Computed values

Crystal & Symmetry & Case & Functional & Remark & Calculated bandgap energy [eV] & measured \\
\hline
NaZnTeH & #166 & - & HSE06 & - & 3.02 & - \\
Cu$_2$As & #225 & - & WC & - & 0.00 & - \\
Hf$_5$S$_3$Se$_5$Te$_2$ & #156 & under biaxial strain of +1.5% in the (0001) plane & SCAN & - & 0.00 & - \\
LaScS$_2$ & #166 & lattice fixed to that of LaYS$_2$ & HISS & - & 0.00 & - \\
cubic calcium difluoride & - & under uniaxial strain of -1% in the [110] direction & HSE06 & - & 9.47 & unstrained CaF2 (Fm-3m): band gap = 12.0 eV (approximate value) \\
KIn2Br3 & Immm & - & DSH & - & 3.37 & - \\
SnSiP$_2$ & #8 & - & r2SCAN+rVV10 & - & 0.25 & - \\
AuCa₃N & Pm3̄m, No. 221 & uniaxial strain ε = +2.4% along [001] & PBEsol & - & 0.00 & - \\
Li$_3$Ti$_3$Ir$_3$SnSi$_2$ & #44 & - & DSH & - & 1.80 & - \\
MnP-type nickel monogermanide & - & under biaxial strain of -2% in the (001) plane & HSE06 & - & 0.00 & - \\
Mg3GeTe4 & I-42m & - & HSE06 & - & 1.59 & - \\
fcc calcium metal & - & - & TPSS & - & 0.00 & band gap = 0 eV (a metal, no gap) \\
Nb$_3$Co$_2$Cu & #164 & under uniaxial strain of -2% in the [11$\bar{2}$0] direction & HSE06 & - & 0.00 & - \\
Sc2Si2Se7 & C2/m & - & DD-RSH-CAM & - & 1.32 & - \\
ZrMg$_5$ & #10 & - & r2SCAN & - & 0.00 & - \\
NaSrCdBi & #216 & - & HSE06 & doubtful: the gap is so narrow that the bands may be crossed or inverted & 0.10 & - \\
TbY$_2$AuZn$_2$ & #164 & - & r2SCAN & - & 0.00 & - \\
inverse perovskite Ca$_3$SnO & - & under biaxial strain of +1.5% in the (110) plane & r2SCAN0 & - & 1.21 & - \\
Au$_4$Sn & #87 & - & HSE06 & - & 0.00 & - \\
Ruddlesden-Popper Ba$_2$ZrO$_4$ & #139 & - & LDA & - & 2.95 & - \\
NbMo$_3$ & #131 & - & HSEsol+SOC & - & 0.00 & - \\
K$_2$ZrWO$_6$ & #225 & - & HSE06 & - & 3.28 & - \\
GaAlS$_2$Se & #8 & under biaxial strain of +1% in the (100) plane & QSGW & - & 3.90 & - \\
TiSnS4 & I-4 & - & mBEEF & - & 1.37 & - \\
CaO3 & Aea2 & - & LDA & - & 2.20 & - \\
Li$_7$TaO$_6$ & #146 & (0001)-plane biaxial strain: +2.4%, cell clamped out of plane & HISS & - & 6.87 & - \\
C54 titanium disilicide & #70 & under uniaxial strain of -1.2% in the [001] direction & HSE06 & - & 0.00 & unstrained TiSi2 (Fddd): band gap = 0 eV (a metal, no gap) \\
YGaF$_6$ & #225 & under biaxial strain of +2% in the (001) plane & DD-r2SCANH & - & 12.83 & - \\
LiScC & #216 & under uniaxial strain of -1% in the [111] direction & SCAN & - & 1.20 & - \\
Zr$_4$RuRh & #123 & - & r2SCAN+SOC & - & 0.00 & - \\
GeSbTe$_3$ & #160 & under uniaxial strain of -1.6% in the [1$\bar{1}$00] direction & r2SCAN & - & 0.00 & - \\
GeSi$_3$ & #59 & under biaxial strain of +1.5% in the (001) plane & TASK & - & 0.77 & - \\